Calculated properties

| crystal | symmetry | case | theory | remark | result | lab value |
|---|---|---|---|---|---|---|
| KHgSe | - | (001) film, about 7 Å thick (on the ordered crystal's own axes) | LDA | - | computed smallest direct gap 1.103 eV | - |
| Mg6LaCu2 | P4/mmm, no. 123 | - | GGA-PBEsol | - | shear modulus (Hill average) 18.62 GPa; Young's modulus (Hill average) 49.50 GPa; elastic constant C11 61.79 GPa; elastic constant C12 37.36 GPa; elastic constant C13 43.88 GPa; elastic constant C33 60.43 GPa | - |
| keatite (silica) | - | aluminum incorporated on the silicon sublattice (Al_Si) (site 1 of 2), substituted fraction x = 1/12 | r²SCAN | - | substitution energy 2.6 eV | - |
| palladium | Fm-3m, no. 225 | - | HSE06 | - | computed band gap 0.0 eV | band gap 0 eV (a metal, no gap) |
| CoPd2Pt2Ni4 | Imm2 | - | r²SCAN+rVV10 | doubtful: it includes the strain energy of another functional's geometry | energy of mixing from CoPt4Ni4 and CoPd4Ni4 in the I4/mmm structure -7.005 meV/atom | - |
| CaSnO3 | Pnma | - | LDA | - | computed band gap 2.5 eV | band gap 4.6 eV (powder, diffuse reflectance) |
| Ru3PtPd2Si3 | Pm, no. 6 | neutral ruthenium monovacancy (V_Ru) (next to 3 Pd, 2 Pt, 3 Ru and 5 Si), 36-atom supercell, referenced to the pure elements | GGA-PBEsol | - | defect formation energy 0.7 eV | - |
| CrCu3Se4 | P-43m, no. 215 | gallium incorporated on the chromium sublattice (Ga_Cr), substituted fraction x = 1/4 | GGA-PBEsol | - | density of states within about 0.4 eV of the Fermi level 0.337 states/eV per atom; spin polarisation near the Fermi level 42.56 %; net spin moment of the cell 1 μB; largest spin moment on one atom 0.565 μB | - |
| W4Ni9 | R-3m, no. 166 | - | GGA-PBEsol | - | elastic constant C33 512.5 GPa; elastic constant C44 87.45 GPa; Poisson's ratio (Hill average) 0.328; longitudinal speed of sound in a polycrystal 5.590 km/s; transverse speed of sound in a polycrystal 2.826 km/s; elastic Debye temperature 414.2 K | - |
| AgF2H | R-3m, no. 166 | (11-20) surface, 5.5 Å thick film | revTPSS | - | ionization energy 5.7 eV | - |
| NbCo | Pmma, no. 51 | - | mBEEF | - | density of states within about 0.4 eV of the Fermi level 1.008 states/eV per atom | - |
| Sc2Zn2O5 | R3m, no. 160 | hafnium incorporated on the scandium sublattice (Hf_Sc) (5-fold site), substituted fraction x = 1/8 | r²SCAN | - | lattice constant a 3.355 Å; lattice constant c 34.10 Å; mean distance from the doped site to its 5 nearest neighbours 2.006 Å; change in volume per atom 0.930 % | - |
| In2GaP2As | P-3m1, no. 164 | - | HSE06 | - | computed band gap 0.0 eV | - |
| YRhNiB2C | I-4m2, no. 119 | neutral carbon self-interstitial (C_i), 30-atom supercell, referenced to the pure elements | r²SCAN | - | defect formation energy 2.5 eV | - |
| Ti3Ag | P4/nmm, no. 129 | cadmium incorporated on the silver sublattice (Cd_Ag), substituted fraction x = 1/8 | PET-OMat-S (machine-learned potential) | - | substitution energy -0.1 eV | - |
| A15 V3Sn | Pm-3n | Ti substituting for Sn, 1 in 8 | GGA-PBEsol | - | density of states within about 0.4 eV of the Fermi level 1.283 states/eV per atom | - |
| CaLaCuTe3 | P21/m, no. 11 | - | r²SCAN | - | volume 32 Å³/atom | - |
| Hf2WGa2 | P4/mbm, no. 127 | (100) surface, 10.3 Å thick film | r²SCAN | - | computed band gap 0.0 eV | - |
| silver indium selenide | R-3m, no. 166 | scandium incorporated on the indium sublattice (Sc_In), substituted fraction x = 1/7 | TM | - | density of states within about 0.4 eV of the Fermi level 0.246 states/eV per atom | - |
| Fe11Ni2Co2Pt | Pmmm, no. 47 | distant dopant pair | PET-OMat-S (machine-learned potential) | - | interaction energy of the pair (negative for attraction) 0.021 eV | - |
| Ba2Au3InGa4 | P-4m2 | neutral Ga-on-Au antisite (4-fold site), 30-atom cell | r²SCAN | - | density of states within about 0.4 eV of the Fermi level 0.447 states/eV per atom | - |
| TlMnVBr6 | P312 | neutral Br vacancy, 27-atom cell | r²SCAN | - | mean outward shift of the defect site's first shell of neighbours 0.439 Å; largest shift of a host atom 0.569 Å | - |
| tilasite (CaMgAsO4F) | - | phosphorus incorporated on the oxygen sublattice (P_O) (3-fold site), 12.5% P substitution | GAM | - | net spin moment of the cell 1 μB; largest spin moment on one atom 0.368 μB | - |
| Mg2Ga5 | I4/mmm, no. 139 | neutral magnesium-on-gallium antisite defect (Mg_Ga) (9-fold site), 28-atom simulation cell | GGA-PBEsol | - | mean outward shift of the defect site's first shell of neighbours 0.026 Å; largest shift of a host atom 0.269 Å | - |
| Nb4AlSnC2 | P-6m2 | Si substituting for C, 1 in 8 | r²SCAN | - | substitution energy 2.9 eV | - |
| Ba2SrMgO | P4/mmm, no. 123 | potassium incorporated on the barium sublattice (K_Ba), substituted fraction x = 1/12 | r²SCAN+rVV10 | - | substitution energy 0.7 eV | - |
| In2Ga2STe3 | R3m, no. 160 | (11-20) surface, 10.4 Å thick film | HSE06 | doubtful: it includes the strain energy of another functional's geometry | surface energy 0.1 J/m2 | - |
| Mg2Rh9Zn | P4/mmm, no. 123 | copper incorporated on the rhodium sublattice (Cu_Rh) (site 1 of 4), substituted fraction x = 1/36 | r²SCAN | - | substitution energy 0.1 eV | - |
| BaRhIrSn2 | P4/nmm, no. 129 | (100) surface, 4.6 Å thick film | SevenNet-0 (machine-learned potential) | - | surface energy 0.6 J/m2 | - |
| LiCrSe2 | R-3m | (11-20) surface, 7.3 Å film | HSE06 | - | ionization energy 5.4 eV | - |
| Ti3VC3 | Cmcm | (001) surface, 4.3 Å film | PET-MAD-S 1.6 (machine-learned potential) | - | surface energy 2.0 J/m2 | - |
| TaCo3 | I4/mmm, no. 139 | molybdenum incorporated on the tantalum sublattice (Mo_Ta), 20% Mo substitution | GGA-PBEsol | - | density of states within about 0.4 eV of the Fermi level 1.197 states/eV per atom; spin polarisation near the Fermi level -23.74 %; net spin moment of the cell 9.343 μB; largest spin moment on one atom 0.902 μB | - |